Relaxed structures from a DFT study of Fe on Pb's site in PbTiO3 (P4mm)

They can include metastable forms and reference structures, such as a clean host or a free molecule. Learned potentials proposed many of the starting structures, and made any amorphous part.

A periodic cell (FeO36Pb11Ti12, charge -2, net moment 2 μB), relaxed in DD-RSH-CAM with forces of up to 0.12 eV/Å left:
60
Lattice="7.6846 -3.8423 4.4826 3.8423 7.6846 -4.4826 -3.8423 7.6846 4.4826" pbc="T T T"
Fe 3.861 7.691 -3.373
O 3.76 5.762 -2.834
Ti 5.777 5.737 -2.257
O 1.917 1.96 -0.658
O 1.859 5.759 -0.687
O 1.882 9.621 -0.663
O 5.779 5.79 -0.465
Pb -0.002 3.799 0.128
Pb 3.838 3.849 0.132
Pb 7.728 3.874 0.08
Pb -0.029 7.693 0.121
Pb 3.889 7.71 0.147
Pb 7.629 7.71 0.099
Pb 0.009 11.587 0.128
Pb 3.847 11.546 0.164
O 1.925 0.009 1.619
O 3.908 1.94 1.627
O 7.68 1.939 1.591
O 1.908 3.93 1.61
O 5.782 3.853 1.631
O 9.593 3.855 1.64
O 3.833 5.795 1.645
O 7.69 5.772 1.639
O 1.906 7.694 1.623
O 1.904 11.457 1.631
O 5.806 0.006 1.654
O -0.078 1.935 1.653
O -0.027 5.794 1.661
O 5.777 7.7 1.655
O -0.034 9.59 1.654
O 3.837 9.592 1.668
Ti 5.759 5.757 2.047
Ti 5.759 1.926 2.084
Ti 9.548 1.892 2.09
Ti 1.9 5.776 2.098
Ti 9.559 5.816 2.112
Ti 1.901 9.609 2.108
Ti 5.778 9.63 2.103
Ti 1.937 1.969 2.212
O 5.743 -1.881 3.841
O 5.768 1.947 3.797
O -1.911 5.744 3.847
O 1.942 5.753 3.808
O 5.76 5.752 3.761
O 1.927 9.619 3.817
O 5.745 9.593 3.808
O 1.944 1.936 4.004
Pb 3.816 3.823 4.611
Pb -0.107 7.682 4.649
Pb 3.819 7.668 4.58
O 5.749 3.847 6.142
O 0.075 5.761 6.133
O 3.846 5.759 6.113
O 5.731 7.675 6.117
O 5.75 0.027 6.156
O 3.854 1.929 6.153
O 1.929 3.85 6.16
Ti 5.753 1.936 6.629
Ti 1.931 5.782 6.618
Ti 5.744 5.756 6.609

A periodic cell (FeO36Pb11Ti12, net moment 2 μB), relaxed in DD-RSH-CAM:
60
Lattice="7.6846 -3.8423 4.4826 3.8423 7.6846 -4.4826 -3.8423 7.6846 4.4826" pbc="T T T"
Fe 3.84 7.683 -3.145
O 3.845 5.791 -2.813
Ti 5.812 5.727 -2.377
O 1.884 5.727 -0.676
O 5.813 5.743 -0.672
O 1.895 9.644 -0.667
O 1.985 1.977 -0.636
Pb -0.02 3.817 0.09
Pb 3.85 3.844 0.088
Pb 7.735 3.85 0.093
Pb -0.022 7.686 0.128
Pb 7.683 7.706 0.112
Pb 3.863 11.526 0.114
Pb -0.01 11.554 0.102
Pb 3.856 7.704 0.188
O 5.761 0.001 1.64
O 3.842 1.914 1.635
O 7.683 1.92 1.641
O 1.91 3.846 1.638
O 5.764 3.843 1.637
O -0.004 5.761 1.645
O 3.836 5.764 1.646
O 1.892 0.002 1.657
O -0.003 1.892 1.66
O 9.632 3.845 1.664
O 7.685 5.755 1.653
O 1.914 7.684 1.653
O 5.764 7.685 1.657
O 0.001 9.607 1.652
O 3.841 9.602 1.664
O 1.914 11.527 1.663
Ti 5.76 1.923 2.093
Ti 9.565 1.879 2.103
Ti 1.963 1.967 2.092
Ti 5.756 5.749 2.11
Ti 1.906 5.759 2.104
Ti 9.566 5.811 2.112
Ti 1.911 9.604 2.116
Ti 5.777 9.617 2.165
O 5.708 -1.855 3.845
O 5.765 1.915 3.798
O 1.958 1.954 3.796
O 1.907 5.753 3.81
O 5.77 5.757 3.813
O 1.914 9.607 3.822
O -1.853 5.712 3.854
O 5.724 9.557 3.857
Pb -0.03 7.67 4.572
Pb 3.834 7.663 4.591
Pb 3.842 3.838 4.657
O 5.768 0.007 6.141
O 0.005 5.771 6.133
O 5.77 7.681 6.134
O 3.846 1.916 6.174
O 1.912 3.846 6.172
O 5.775 3.842 6.168
O 3.847 5.773 6.169
Ti 5.765 1.933 6.643
Ti 1.938 5.77 6.634
Ti 5.767 5.754 6.637

A periodic cell (FeO36Pb11Ti12, net moment 4 μB), relaxed in DD-RSH-CAM:
60
Lattice="7.6846 -3.8423 4.4826 3.8423 7.6846 -4.4826 -3.8423 7.6846 4.4826" pbc="T T T"
Fe 3.839 7.682 -3.496
O 3.841 5.775 -2.827
Ti 5.806 5.73 -2.366
O 1.9 5.742 -0.655
O 5.795 5.753 -0.661
O 1.907 9.628 -0.654
O 1.941 1.933 -0.625
Pb -0.016 3.807 0.112
Pb 7.745 3.844 0.106
Pb 3.863 3.85 0.104
Pb -0.015 7.689 0.14
Pb 7.682 7.701 0.128
Pb 3.858 11.525 0.13
Pb -0.015 11.567 0.118
Pb 3.855 7.702 0.165
O 1.907 0 1.645
O -0.003 1.906 1.648
O 3.843 1.919 1.647
O 5.763 3.841 1.649
O 3.84 5.766 1.64
O 5.763 -0.003 1.663
O 7.686 1.921 1.661
O 1.917 3.844 1.651
O 9.617 3.842 1.652
O -0.007 5.763 1.667
O 7.687 5.757 1.664
O 1.921 7.687 1.651
O 5.763 7.689 1.656
O -0.004 9.605 1.672
O 3.844 9.604 1.66
O 1.914 11.529 1.67
Ti 5.763 1.921 2.11
Ti 9.568 1.882 2.125
Ti 1.958 1.961 2.1
Ti 1.908 5.764 2.105
Ti 5.757 5.752 2.11
Ti 9.569 5.804 2.125
Ti 1.912 9.604 2.121
Ti 5.781 9.621 2.152
O 1.951 1.947 3.805
O 5.756 1.923 3.814
O 1.928 5.759 3.81
O 5.754 5.76 3.814
O 1.923 9.599 3.825
O 5.754 -1.902 3.853
O -1.902 5.756 3.859
O 5.758 9.592 3.85
Pb 3.842 3.843 4.634
Pb -0.036 7.671 4.594
Pb 3.825 7.666 4.608
O 5.764 0.006 6.16
O 3.846 1.918 6.157
O 1.914 3.846 6.154
O 5.77 3.844 6.16
O 0.005 5.763 6.15
O 3.846 5.769 6.16
O 5.765 7.681 6.158
Ti 5.759 1.938 6.643
Ti 5.761 5.749 6.642
Ti 1.944 5.763 6.636

A periodic cell (FeO36Pb11Ti12, charge +1, net moment 5 μB), relaxed in HSE06:
60
Lattice="7.6846 -3.8423 4.4826 3.8423 7.6846 -4.4826 -3.8423 7.6846 4.4826" pbc="T T T"
Fe 3.837 7.68 -3.46
O 3.839 5.855 -2.839
Ti 5.831 5.708 -2.367
O 1.914 1.902 -0.599
O 1.883 5.734 -0.64
O 5.796 5.733 -0.648
O 1.891 9.641 -0.642
Pb -0.027 3.845 0.082
Pb 7.719 3.84 0.069
Pb 3.865 3.862 0.082
Pb -0.021 7.69 0.12
Pb 7.67 7.72 0.104
Pb -0.019 11.53 0.089
Pb 3.875 11.512 0.111
Pb 3.854 7.708 0.17
O 1.824 -0.004 1.63
O -0.005 1.823 1.634
O 5.745 3.835 1.639
O 9.695 3.843 1.632
O 3.832 5.758 1.641
O 5.783 0 1.657
O 3.834 1.886 1.656
O 7.695 1.948 1.661
O 1.889 3.837 1.664
O 7.691 5.729 1.664
O -0.009 5.772 1.676
O 1.926 7.69 1.66
O 5.767 7.685 1.659
O -0.004 9.597 1.679
O 3.843 9.618 1.666
O 1.891 11.536 1.675
Ti 5.765 1.917 2.107
Ti 9.547 1.858 2.127
Ti 1.978 1.982 2.098
Ti 5.75 5.749 2.109
Ti 1.9 5.772 2.113
Ti 9.545 5.827 2.124
Ti 1.908 9.6 2.129
Ti 5.79 9.63 2.158
O 1.951 1.944 3.816
O 5.771 1.91 3.824
O 1.926 5.783 3.832
O 5.764 5.765 3.826
O 1.921 9.599 3.849
O 5.789 -1.925 3.867
O -1.93 5.784 3.882
O 5.793 9.625 3.866
Pb 3.853 3.846 4.608
Pb 3.824 7.647 4.576
Pb -0.001 7.667 4.557
O 3.849 1.909 6.144
O 1.917 3.852 6.144
O 3.856 5.778 6.148
O 5.783 -0.001 6.169
O 5.763 3.843 6.159
O 0.003 5.789 6.164
O 5.788 7.688 6.173
Ti 1.962 5.761 6.641
Ti 5.753 1.951 6.655
Ti 5.759 5.737 6.658

A periodic cell (FeO36Pb11Ti12, charge -1, net moment 3 μB), relaxed in HSE06:
60
Lattice="7.6846 -3.8423 4.4826 3.8423 7.6846 -4.4826 -3.8423 7.6846 4.4826" pbc="T T T"
Fe 3.799 7.658 -3.346
O 3.892 5.745 -2.815
Ti 5.802 5.731 -2.37
O 1.942 1.955 -0.62
O 5.798 5.765 -0.648
O 1.906 9.643 -0.643
O 1.909 5.762 -0.501
Pb -0.007 3.83 0.08
Pb 7.736 3.829 0.115
Pb 3.836 3.873 0.075
Pb -0.015 7.685 0.106
Pb 3.836 7.701 0.142
Pb 7.676 7.709 0.105
Pb 3.854 11.537 0.095
Pb -0.048 11.574 0.125
O 3.835 1.928 1.625
O 7.629 1.916 1.644
O 1.912 3.845 1.634
O 5.743 3.863 1.65
O -0.023 5.774 1.645
O 3.843 5.777 1.633
O 1.915 7.704 1.64
O 5.756 7.704 1.65
O 1.911 0.012 1.65
O 5.733 -0.01 1.653
O -0.001 1.923 1.654
O 9.573 3.909 1.666
O 7.668 5.792 1.662
O 0.002 9.595 1.669
O 3.841 9.609 1.652
O 1.93 11.522 1.664
Ti 1.902 5.776 2.049
Ti 5.766 1.93 2.099
Ti 1.956 1.962 2.087
Ti 5.751 5.765 2.108
Ti 9.56 5.819 2.12
Ti 1.908 9.614 2.115
Ti 5.767 9.627 2.147
Ti 9.584 1.915 2.203
O 5.751 1.93 3.823
O 1.951 1.955 3.808
O -1.894 5.756 3.85
O 1.905 5.758 3.773
O 5.748 5.764 3.826
O 1.913 9.606 3.835
O 5.723 -1.883 3.858
O 5.749 9.601 3.859
Pb 3.835 3.862 4.605
Pb -0.035 7.677 4.564
Pb 3.838 7.689 4.614
O 5.757 0.024 6.133
O 3.832 1.929 6.143
O 1.896 3.847 6.137
O 5.759 3.849 6.133
O 0 5.763 6.118
O 5.746 7.637 6.135
O 3.819 5.756 6.152
Ti 5.748 1.951 6.623
Ti 1.929 5.769 6.631
Ti 5.753 5.77 6.631

A periodic cell (FeO36Pb11Ti12, charge -2, net moment 2 μB), relaxed in HSE06:
60
Lattice="7.6846 -3.8423 4.4826 3.8423 7.6846 -4.4826 -3.8423 7.6846 4.4826" pbc="T T T"
Fe 3.885 7.689 -3.313
O 3.771 5.748 -2.819
Ti 5.774 5.738 -2.268
O 1.862 5.758 -0.662
O 1.916 1.957 -0.636
O 1.881 9.625 -0.645
O 5.778 5.785 -0.482
Pb -0.008 3.803 0.115
Pb 3.841 3.85 0.112
Pb 7.735 3.865 0.064
Pb -0.03 7.696 0.106
Pb 3.875 7.712 0.129
Pb 7.633 7.714 0.078
Pb 3.845 11.544 0.143
Pb -0.007 11.585 0.112
O 1.953 0.007 1.617
O 3.897 1.945 1.632
O 7.682 1.938 1.598
O 1.912 3.916 1.617
O 5.78 3.852 1.629
O 9.598 3.852 1.645
O 3.833 5.793 1.64
O 7.692 5.774 1.635
O 1.904 7.694 1.623
O 5.773 7.698 1.647
O 1.905 11.472 1.633
O 5.804 0.006 1.651
O -0.065 1.944 1.666
O -0.03 5.793 1.661
O -0.037 9.594 1.656
O 3.836 9.593 1.662
Ti 5.758 5.757 2.048
Ti 5.755 1.925 2.088
Ti 9.552 1.89 2.103
Ti 1.898 5.77 2.097
Ti 9.564 5.817 2.116
Ti 1.899 9.615 2.106
Ti 5.777 9.63 2.103
Ti 1.935 1.966 2.198
O 5.768 1.942 3.814
O 1.937 5.758 3.82
O 5.759 5.758 3.775
O 1.927 9.618 3.829
O 5.744 9.589 3.818
O 5.749 -1.88 3.856
O -1.913 5.749 3.86
O 1.941 1.938 3.985
Pb 3.82 3.835 4.591
Pb -0.089 7.678 4.626
Pb 3.82 7.665 4.562
O 3.852 1.925 6.14
O 1.927 3.85 6.146
O 5.748 3.85 6.136
O 0.061 5.758 6.14
O 3.843 5.761 6.109
O 5.725 7.675 6.126
O 5.744 0.028 6.157
Ti 5.749 1.942 6.631
Ti 1.927 5.779 6.623
Ti 5.739 5.754 6.62

A periodic cell (FeO36Pb11Ti12, charge +1, net moment 3 μB), relaxed in DD-RSH-CAM with forces of up to 0.17 eV/Å left:
60
Lattice="7.6846 -3.8423 4.4826 3.8423 7.6846 -4.4826 -3.8423 7.6846 4.4826" pbc="T T T"
Fe 3.839 7.684 -3.074
O 3.841 5.877 -2.834
Ti 5.847 5.694 -2.395
O 1.879 5.717 -0.682
O 5.814 5.73 -0.688
O 1.887 9.654 -0.678
O 1.999 1.978 -0.622
Pb 7.706 3.849 0.065
Pb -0.032 3.857 0.066
Pb 3.86 3.857 0.067
Pb -0.031 7.686 0.126
Pb 7.668 7.732 0.098
Pb -0.015 11.514 0.078
Pb 3.89 11.511 0.104
Pb 3.855 7.709 0.221
O 1.806 0.001 1.639
O 5.778 0.009 1.637
O -0.003 1.808 1.641
O 3.837 1.89 1.645
O 7.691 1.947 1.649
O 1.887 3.841 1.65
O 5.748 3.836 1.626
O 9.716 3.845 1.644
O -0.003 5.768 1.647
O 3.831 5.759 1.648
O 0.002 9.599 1.648
O 7.687 5.732 1.658
O 1.918 7.686 1.662
O 5.761 7.676 1.661
O 3.836 9.608 1.667
O 1.895 11.534 1.666
Ti 9.53 1.843 2.096
Ti 5.76 1.921 2.091
Ti 1.997 2.001 2.078
Ti 5.745 5.739 2.108
Ti 1.901 5.766 2.104
Ti 9.529 5.843 2.1
Ti 1.906 9.6 2.111
Ti 5.778 9.619 2.175
O 5.772 1.906 3.797
O 1.957 1.953 3.784
O 1.904 5.772 3.811
O 5.763 5.762 3.812
O 1.913 9.604 3.82
O 5.709 -1.846 3.854
O -1.843 5.71 3.865
O 5.713 9.549 3.863
Pb 0.012 7.666 4.546
Pb 3.822 7.637 4.581
Pb 3.85 3.839 4.668
O 0.002 5.794 6.142
O 5.793 7.689 6.145
O 5.785 0 6.15
O 3.848 1.907 6.189
O 5.774 3.842 6.189
O 1.913 3.853 6.185
O 3.855 5.778 6.187
Ti 1.95 5.777 6.646
Ti 5.768 1.94 6.657
Ti 5.773 5.747 6.653

A periodic cell (FeO36Pb11Ti12, charge +1, net moment 5 μB), relaxed in DD-RSH-CAM with forces of up to 0.13 eV/Å left:
60
Lattice="7.6846 -3.8423 4.4826 3.8423 7.6846 -4.4826 -3.8423 7.6846 4.4826" pbc="T T T"
Fe 3.837 7.681 -3.412
O 3.839 5.854 -2.835
Ti 5.835 5.702 -2.374
O 1.876 5.721 -0.656
O 5.81 5.725 -0.668
O 1.882 9.651 -0.657
O 1.927 1.914 -0.609
Pb -0.029 3.847 0.092
Pb 7.718 3.841 0.081
Pb 3.868 3.863 0.091
Pb -0.021 7.689 0.132
Pb 7.669 7.723 0.114
Pb -0.021 11.529 0.098
Pb 3.877 11.509 0.119
Pb 3.857 7.709 0.187
O 1.825 -0.004 1.632
O -0.005 1.825 1.639
O 5.753 3.837 1.64
O 9.694 3.843 1.639
O 3.834 5.766 1.635
O 5.778 -0.001 1.655
O 3.838 1.898 1.652
O 7.691 1.936 1.662
O 1.898 3.841 1.661
O 7.688 5.74 1.664
O -0.009 5.771 1.671
O 1.925 7.689 1.653
O 5.764 7.686 1.653
O -0.004 9.6 1.675
O 3.843 9.609 1.66
O 1.899 11.532 1.673
Ti 5.764 1.918 2.108
Ti 9.541 1.853 2.123
Ti 1.984 1.987 2.092
Ti 5.751 5.746 2.11
Ti 1.901 5.768 2.109
Ti 9.539 5.832 2.121
Ti 1.908 9.602 2.125
Ti 5.789 9.629 2.16
O 5.769 1.909 3.812
O 1.961 1.955 3.798
O 1.922 5.78 3.815
O 5.761 5.767 3.813
O 1.92 9.598 3.831
O 5.774 -1.914 3.86
O -1.916 5.774 3.873
O 5.779 9.612 3.857
Pb 3.85 3.845 4.625
Pb 3.824 7.648 4.586
Pb 0.001 7.666 4.571
O 5.776 0.003 6.169
O 3.849 1.915 6.156
O 5.768 3.844 6.167
O 1.917 3.851 6.154
O 0.005 5.779 6.159
O 3.853 5.775 6.16
O 5.78 7.684 6.171
Ti 1.958 5.763 6.644
Ti 5.756 1.948 6.657
Ti 5.76 5.74 6.659

A periodic cell (FeO36Pb11Ti12, charge -2, net moment 2 μB), relaxed in DD-RSH-CAM with forces of up to 0.12 eV/Å left:
60
Lattice="7.6846 -3.8423 4.4826 3.8423 7.6846 -4.4826 -3.8423 7.6846 4.4826" pbc="T T T"
Fe 3.833 7.693 -3.34
O 3.771 5.758 -2.829
Ti 5.785 5.752 -2.264
O 1.942 1.963 -0.661
O 1.872 5.738 -0.677
O 5.765 5.764 -0.475
O 1.893 9.616 -0.461
Pb -0.052 3.799 0.135
Pb 3.884 3.887 0.065
Pb 7.734 3.895 0.117
Pb 0.001 7.723 0.115
Pb 7.669 7.672 0.149
Pb 0.019 11.569 0.131
Pb 3.852 7.713 0.153
Pb 3.813 11.527 0.152
O 5.767 0.008 1.638
O 1.926 0.074 1.637
O 0.057 1.943 1.648
O 3.854 1.939 1.616
O 7.657 1.909 1.622
O 5.745 3.834 1.629
O 9.585 3.792 1.646
O 1.932 3.873 1.626
O 3.818 5.779 1.614
O 7.621 5.778 1.636
O 1.92 7.675 1.628
O 1.913 11.475 1.643
O -0.003 5.785 1.661
O 5.745 7.721 1.657
O -0.035 9.594 1.651
O 3.858 9.599 1.662
Ti 5.756 1.925 2.083
Ti 9.549 1.881 2.096
Ti 1.967 1.984 2.091
Ti 1.902 5.77 2.09
Ti 5.755 5.766 2.051
Ti 1.91 9.613 2.065
Ti 9.576 5.801 2.233
Ti 5.773 9.629 2.164
O 5.723 -1.867 3.839
O 5.753 1.941 3.787
O 1.969 1.977 3.801
O 1.938 5.764 3.796
O 5.745 5.75 3.768
O 1.908 9.606 3.78
O -1.887 5.742 3.851
O 5.726 9.576 3.858
Pb 3.837 3.844 4.63
Pb -0.064 7.661 4.603
Pb 3.82 7.673 4.566
O 5.751 0.092 6.124
O 5.751 3.852 6.132
O 0.073 5.764 6.11
O 3.831 5.77 6.123
O 5.725 7.665 6.117
O 3.831 1.944 6.17
O 1.923 3.843 6.165
Ti 5.753 1.94 6.627
Ti 1.92 5.769 6.614
Ti 5.744 5.756 6.612
